Calculated properties

crystal	symmetry	method	atomic volume [Å^3/atom]	measured
ordered In0.25Al3.75CO4	Pm, No. 6	DFT-r2SCAN	12.8	-
Nd12ScMg45	R3m, No. 160	DFT-r2SCAN	25.9	-
Sc2Zr10Ga4C7Br	R-3m, No. 166	DFT-PBEsol	15.9	-
LiCuP2N4	Pc	DFT-r2SCAN	9.5	-
Rb2CdBr2F2	I4/mmm, No. 139	r2SCAN+rVV10	24.7	-
Hf8HgZn2C6Bi	P2_1/m, No. 11	DFT-r2SCAN	15.6	-
Pd9As8	Fm-3m, No. 225	r2SCAN+rVV10	19.3	-
Sc5Hf3Hg3B12N	P3m1, No. 156	DFT-r2SCAN	12.1	-
Eu2BeSi3	P6_3/mmc, No. 194	DFT-r2SCAN	20.3	-
MgB2C2	Pnma, No. 62	DFT-r2SCAN	7.3	-
WReON3H2	Pm, No. 6	r2SCAN+rVV10	9.2	-
Ca20Si8O33(CO3)3	P1, No. 1	DFT-r2SCAN	13.3	-
CsScSe2	C2/c, No. 15	DFT-HSE06	36.7	-
Co2ScAl3O8	P4_332, No. 212	r2SCAN+U	10.1	-
W5Mo2Ge2	I4/mmm, No. 139	DFT-r2SCAN	15.5	-
Ni2CuSn	Fm-3m	DFT-HSE06	13.0	volume = 13.05 Å³/atom (diffraction)